First-principles data

| Formula | Space group | System | lab value | Method | Remark | Result |
|---|---|---|---|---|---|---|
| B1 NaBr | - | (001) slab, 12.1 Å thick layer | bulk NaBr (Fm-3m): band gap = 7.1 eV | HSE06@PBE | - | calculated smallest direct gap 5.284 eV |
| Cu3Au-type HfIr3 | - | - | - | GGA-PBEsol | - | formation energy -0.81 eV/atom |
| orthorhombic ZrS | No. 59 | hafnium-on-zirconium substitution, 25% Hf-doped, under +1% (100) epitaxial strain | - | GGA-PBEsol | - | density of states within about 0.4 eV of the Fermi level 0.596 states/eV per atom |
| gamma-MoC | No. 187 | (11-20) slab, 5.8 Å thick layer | - | GGA-PBEsol | - | density of states within about 0.2 eV of the Fermi level 0.577 states/eV per atom |
| orthorhombic TaW2MoSe8 | No. 25 | chlorine-on-selenium substitution (next to 1 Mo and 2 W), substitution level 1/16 | - | PBE+D3(BJ) | - | lattice constant a 3.306 Å; lattice constant b 12.50 Å; lattice constant c 5.732 Å; mean distance from the doped site to its 3 nearest neighbours 2.477 Å; change in volume per atom -1.908 % |
| trigonal ordered Si0.5Ge0.25Sn0.25 | No. 156 | magnesium-on-tin substitution, Mg doping level: 11.1% | - | GGA-PBEsol | - | lattice constant a 3.992 Å; lattice constant c 6.843 Å; mean distance from the doped site to its 4 nearest neighbours 2.542 Å; change in volume per atom -1.152 % |
| tetragonal Tl6Sb5Bi | No. 115 | cadmium-on-thallium substitution (site 2 of 3), substitution level 1/12 | - | GGA-PBE | - | density of states within about 0.4 eV of the Fermi level 0.247 states/eV per atom |
| monoclinic PtCu3 | No. 12 | - | - | GGA-PBEsol | - | shortest distance between two atoms 2.527 Å |
| trigonal HfO2 | No. 164 | two-dimensional (2D) nanosheet, 2 layers thick | HfO2 (phase not stated): electron affinity = 2.5 eV | DFT-LDA | - | electron affinity 3.35 eV |
| rhombohedral Ta2Si3C5 | No. 160 | - | - | GGA-PBEsol | - | density of states within about 0.4 eV of the Fermi level 0.301 states/eV per atom |
| CoNi3Si8 | Pm-3m | - | - | GGA-PBE | - | density of states within about 0.4 eV of the Fermi level 0.194 states/eV per atom |
| TiAl | Pmmm | (110) surface, 9.5 Å film | - | GGA-PBEsol | - | surface energy 1.59 J/m2 |
| orthorhombic HfTiGe2Si2 | No. 22 | (110) slab, 4.3 Å thick layer | - | PET-OMat-S (machine-learned potential) | - | surface energy 1.59 J/m2 |
| orthorhombic V2RuCoGe2 | No. 31 | (100) slab, 9.4 Å thick layer | - | GGA-PBEsol | - | surface energy 2.07 J/m2 |
| tetragonal Na3AsS4 | No. 114 | (001) slab, 10.8 Å thick layer | - | GGA-PBEsol | doubtful: it includes the strain energy of another functional's geometry | surface energy 0.32 J/m2 |
| orthorhombic TaTi3Si4 | No. 47 | neutral tantalum-on-titanium antisite defect (site 2 of 3), relative to the pure elements, supercell of 32 atoms | - | LAK | doubtful: it includes the strain energy of another functional's geometry | formation energy 0.64 eV |